First-principles data

Calculations on InGaPAs (R3m) with hybrid DFT (HSE06) yield a theoretical min. direct gap of 1.184 eV.
With DFT (PBEsol), we obtain for ordered Ga0.5In0.5Sb (#156) a frequency of the lowest Γ-point optical mode (negative values denote imaginary frequencies) of 30.56 1/cm.
With rSCAN, we obtain for MoTiCa2O6 (#87) (on the lattice of Sr2TiMoO6) (remark: doubtful) a maximum local spin moment of 1.440 μB.
With DFT (r2SCAN), we obtain for MoC2 (P63/mmc) an average volume per atom of 9.0 A^3/atom.
Calculations on a sheet of MoTe2 (-1.2% biaxial strain in its plane) with hybrid DFT (HSE06) yield an electron affinity (EA) of 3.50 eV.
Calculations on ZrHf2O6 (#164) with PET-OMat-S (machine-learned potential) yield an average volume per atom of 11.0 A^3/atom.
With hybrid DFT (HSE06), we obtain for Bi2Ca2Se5 (#164) (on the lattice of Pb2Bi2Se5) a theoretical min. direct gap of 1.478 eV.
Calculations on Cu2TlSe2 (I4/mmm) with revPBE yield a DOS near EF (about ±0.2 eV) of 0.568 states/eV per atom.
With optB88-vdW, we obtain for BN (#194) (+3.6% biaxial strain in the (0001) plane) an energy difference ΔE with respect to the unstrained lattice of 71.05 meV per atom and an average in-plane normal stress (+ tensile, − compressive) of 32.54 GPa.
With PET-OMat-S (machine-learned potential), we obtain for ordered Hf0.5Zr0.5N (#51) an average volume per atom of 11.9 A^3/atom.
Calculations on CdLi (#187) with DFT (r2SCAN) yield a DOS near EF (about ±0.2 eV) of 0.392 states/eV per atom and a Fermi-surface average of vF of 10.11 10⁵ m/s.
Experimentally, HgS (F-43m) has a volume of 25.05 Å³/atom (diffraction). With PBE+D3(BJ), we obtain for β-HgS (F-43m) an average volume per atom of 26.1 A^3/atom.
Calculations on ordered CdS0.8Se0.2 (#8) with PBE0@PBE yield a theoretical bandgap of 2.44 eV.
With DFT (PBE), we obtain for Ga2BAsSb2 (I-4m2) (remark: doubtful: the k-mesh, or the interpolation on it, may be too coarse) a DOS near EF (about ±0.2 eV) of 0.336 states/eV per atom.
With DFT (r2SCAN), we obtain for Mg6TeSO12 (R-3) an average volume per atom of 10.3 A^3/atom.
Calculations on beta-Mg3As2 (#164) with DFT (LDA) yield a frequency of the lowest Γ-point optical mode (negative values denote imaginary frequencies) of 111.5 1/cm.
Calculations on Mo3Ru6Co (P3m1) (-2.25% biaxial strain in the (0001) plane) with PET-OMat-S (machine-learned potential) yield an energy difference ΔE with respect to the unstrained lattice of 23.62 meV per atom and an average in-plane normal stress (+ tensile, − compressive) of -12.59 GPa.
Calculations on Mo2AlAgO8 (#3) (-4.5% biaxial strain in the (001) plane) with DFT (PBE) yield a unit cell dimension a of 4.514 Å, a b lattice parameter of 5.559 Å, a lattice constant c of 5.202 Å, a density of 5.787 g/cm^3, an average nearest-neighbour interatomic distance of 1.864 Å and a shortest Ag–neighbor distance in the first coordination shell of 2.157 Å.
When unstrained SiC (3C, F-43m) is measured, the smallest direct gap is 6.0 eV (298 K). Calculations on 15R-SiC (R3m) (+1.5% biaxial strain in the (0001) plane, other dimensions held) with BLYP yield a theoretical min. direct gap of 3.511 eV.
Calculations on Al3PAs2 (#119) (+0.75% uniaxial strain along [100]) with DFT (LDA) (remark: without LO-TO splitting) yield a highest Γ-point phonon frequency of 426 1/cm.
With revPBE, we obtain for YLuO3 (#156) an electron effective mass of 0.48 m_e.
In experiments on Cu (Fm-3m), the shear modulus is 48.3 GPa (293 K, 99.9% purity), the Young's modulus is 130 GPa (soft), the C11 is 168.4 GPa (cubic, single crystal, 298 K), the C12 is 121.4 GPa (fcc), the C44 is 75 GPa (cubic, single crystal, 298 K) and the Poisson's ratio is 0.35 (fcc). With PET-OMAD-S (machine-learned potential), we obtain for Cu a G_VRH of 51.65 GPa, a Young's modulus (Voigt–Reuss–Hill average) of 139.2 GPa, a C11 of 185.3 GPa, a C12 of 135.5 GPa, a C44 of 83.77 GPa and a Voigt-Reuss-Hill Poisson ratio ν_VRH of 0.347.
With DFT (PBEsol), we obtain for TiMo2NbS8 (P3m1) a DOS near EF (about ±0.4 eV) of 0.301 states/eV per atom.
With r²SCAN+D3(BJ)-ATM, we obtain for ordered Si0.5Sn0.5 (#194) a B0 of 71 GPa.